According to PBEsol, trigonal Sc2AlN3 (space group P-3m1) has a volume per atom of 10 Å³/atom.
At the r²SCAN+rVV10 level, cubic SrTiO3 (+1% [110] uniaxial strain) shows a calculated min. direct gap of 2.576 eV. In the lab, unstrained SrTiO3 (cubic perovskite, Pm-3m) shows a smallest direct gap of 3.77 eV (single crystal, 300 K, spectroscopic ellipsometry).
At the LDA level, Zr3N2O3 (space group Cmc21) shows a CBM effective mass of 1.15 m_0.
At the r2SCAN level, hexagonal LuOs3B2 (space group P6/mmm) (+1.6% biaxial strain parallel to (10-10), zero out-of-plane strain) shows a N(E) within ~0.2 eV of E_F of 0.531 states/eV per atom, an energy relative to the unstrained structure of 12.77 meV/atom and a mean in-plane stress (negative in compression) of 9.332 GPa.
At the PBEsol level, tetragonal Nd2Ti2O5Se (space group P4/mmm) shows a net spin moment of 0.7 Bohr magnetons per atom.
At the PET-OMat-S+D3(BJ) (machine-learned potential) level, SiS2-type BeBr2 (-1.2% [001] uniaxial strain) shows a volume per atom of 26 Å³/atom. Experimentally, unstrained BeBr2 (Ibam) has a volume of 26.77 Å³/atom (diffraction).
At the optB88-vdW level, Pd3AlPb2I2 (space group Imm2) (remark: doubtful: the k-mesh, or the interpolation on it, may be too coarse) shows a N(E) within ~0.2 eV of E_F of 0.357 states/eV per atom.
At the PBE+D3(BJ) level, monoclinic SeS2 (space group C2) (+1% biaxial strain parallel to (010)) shows an energy relative to the unstrained structure of 0.949 meV/atom and a mean in-plane stress (negative in compression) of 0.639 GPa.
According to SevenNet-l3i5 (machine-learned potential), monoclinic ordered PtGe0.125Si0.875 (space group Pm) has a lowest ω_opt(Γ) (< 0 if imaginary) of -39.24 cm-1.
At the r2SCAN level, SrFe2B2O7 (space group R32) shows a net spin moment of 0.0 Bohr magnetons per atom.
According to PBE, L10 NiFe (space group P4/mmm) (at 3 GPa) has a volume per atom of 11 Å³/atom. In the lab, NiFe (P4/mmm) at ambient pressure shows a volume of 11.49 Å³/atom (diffraction).
At the PBE0 level, WS3 (space group Pm-3m) (+2.4% biaxial strain in the (111) plane) shows a calculated bandgap energy of 0.0 eV.
At the PBE+D3(BJ) level, tetragonal AuInO2 (space group P4mm) shows a volumetric mass density of 9.519 g/cm³, an average nearest-neighbor distance of 2.203 Å, an a of 4.273 Å, a lattice parameter c of 3.284 Å and an average distance from the In site to its 4 nearest neighbors of 2.310 Å.
At the r2SCAN level, NaCl-type SrTe shows a volume per atom of 38 Å³/atom.
At the rev-vdW-DF2 level, Sc2Ge2Te5 (space group P-3m1) (-1.2% biaxial strain in the (0001) plane) shows a (0001) out-of-plane strain of 0.843 %.
According to rSCAN, tetragonal Co2HfSi2 (space group I4/mmm) (-4.5% biaxial strain parallel to (001), zero out-of-plane strain) has a calculated bandgap energy of 0.0 eV.